Calculated properties

- Na3As-type Na₃P: DFT-LDA volume 21.7 Å³/atom [lab value: volume = 23.32 Å³/atom (165 K, diffraction)]
- spinel CoRh₂O₄, (001) biaxial strain, ε = -0.75%: PET-OMat-S (machine-learned potential) volume 11.3 Å³/atom